Simulation summary

| compound | space group | system | functional | result | observed |
|---|---|---|---|---|---|
| WMoS4 | Cmm2 | sheet, 2 layers | optB88-vdW | theoretical minimum direct band gap 1.737 eV | bulk Mo0.5W0.5S2 (alloy, 2H, P63/mmc): smallest direct gap 1.94 eV (80 K, reflectance spectroscopy) |
| CdZn2S2Se | R3m | (11-20)-oriented surface, film thickness 3.9 Å | HSE06 | theoretical minimum direct band gap 3.617 eV | - |
| Pb3SnS3Se | R3m | - | r2SCAN | theoretical minimum direct band gap 0.362 eV | - |
| Pb7Se6Te | C2/m | (100)-oriented surface, film thickness 13.6 Å | HISS | theoretical minimum direct band gap 1.484 eV | - |
| AcZn2VN4 | I-42m | (100) surface, 10.7 Å film | HSE06 | theoretical minimum direct band gap 1.687 eV | - |
| rutile tin dioxide | - | (101)-oriented surface, film thickness 8.0 Å | HSE06 | theoretical minimum direct band gap 2.246 eV | SnO2 (P42/mnm): band gap 3.5 eV (n-type electrode) |
| MgZnSe2 | Pna21 | - | HSE06 | theoretical minimum direct band gap 3.033 eV | - |
| Sr2VN3 | C2/c | - | HISS+SOC | theoretical minimum direct band gap 3.027 eV | - |
| AuAlS2 | C2/c | (001) surface, 14.6 Å film | HSE12s | theoretical minimum direct band gap 2.632 eV | - |
| KNa2Sb | Fm-3m | (110)-oriented surface, film thickness 5.4 Å | HSE06 | theoretical minimum direct band gap 0.788 eV | KNa2Sb (cubic, AlCu2Mn type, Fm-3m): band gap 1.0 eV (p-type) |
| SrZnSb2 | I4/mmm | (100)-oriented surface, film thickness 4.4 Å | HISS | theoretical minimum direct band gap 0.998 eV | - |
| BeZn2STe2 | P63mc | - | HSE12+SOC | theoretical minimum direct band gap 1.444 eV | - |
| In3GaP3Sb | Amm2 | - | HISS | theoretical minimum direct band gap 1.224 eV | - |
| BeZnSn2As4 | I-4 | (100)-oriented surface, film thickness 11.4 Å | r2SCAN | theoretical minimum direct band gap 1.074 eV | - |
| K2ZnF4 | I4/mmm | - | HSE06 | theoretical minimum direct band gap 7.970 eV | - |
| Ba2AuP | R-3m | (11-20)-oriented surface, film thickness 13.9 Å | HSEsol+SOC | theoretical minimum direct band gap 0.935 eV | - |
| UO2F2 (uranyl fluoride) | R-3m | 2D sheet, 3-layer slab | HISS+SOC | theoretical minimum direct band gap 5.962 eV | - |
| Ga2SSeTe | Cc | (010)-oriented surface, film thickness 6.9 Å | HSE06 | theoretical minimum direct band gap 1.977 eV | - |
| BiSb2GaTe6 | Cm | - | r²SCAN+D3(BJ) | theoretical minimum direct band gap 0.491 eV | - |
| MgCdTe2 | Pmc21 | - | BLYP+D3(BJ) | theoretical minimum direct band gap 1.611 eV | - |
| PbCdSe2 | P63mc | (10-10) surface, 7.3 Å film | rev-vdW-DF2 | theoretical minimum direct band gap 1.396 eV | - |
| RbLi2F3 | I4/mmm | (100)-oriented surface, film thickness 7.7 Å | r2SCAN | theoretical minimum direct band gap 6.721 eV | - |
| Sn3Ge2Se10 | C2/m | - | HSE06+D3(BJ) | theoretical minimum direct band gap 0.861 eV | - |
| CaHgBr2 | R-3m | - | HSE06 | theoretical minimum direct band gap 4.055 eV; directional harmonic mean hole mass ⟨1/mh*⟩⁻¹ 1.418 m_e | - |
| In2GaP2Sb | I-4m2 | (100) surface, 8.4 Å film | SCAN+rVV10 | theoretical minimum direct band gap 0.596 eV | - |
| SrGe2As2 | R-3m | 2D sheet, 1L nanosheet | r2SCAN | theoretical minimum direct band gap 0.963 eV | - |
| YMoN3 | Pmc21 | (110)-oriented surface, film thickness 12.1 Å | HSE06 | theoretical minimum direct band gap 2.312 eV | - |
| Pb4SnSSe4 | I4/m | - | N12-SX | theoretical minimum direct band gap 0.673 eV | - |
| InAl4N5 | I-4 | (100) surface, 14.2 Å film | r²SCAN+SOC | theoretical minimum direct band gap 1.360 eV | Al0.8In0.2N (alloy, P63mc): band gap 4.24 eV (film, along c, 300 K, spectroscopic ellipsometry) |
| LiAlSe2 (lithium aluminum selenide) | I-42d | (110)-oriented surface, film thickness 6.2 Å | HSEsol | theoretical minimum direct band gap 3.289 eV | bulk LiAlSe2 (Pna21): band gap 3.6 eV (powder, optical band gap) |
| Sr2CN2F2 | P-3m1 | (11-20)-oriented surface, film thickness 10.0 Å | PBEsol | theoretical minimum direct band gap 2.868 eV | - |
| KBa2BiO5 | Immm | (010) surface, 12.9 Å film | HISS+SOC | theoretical minimum direct band gap 3.164 eV | - |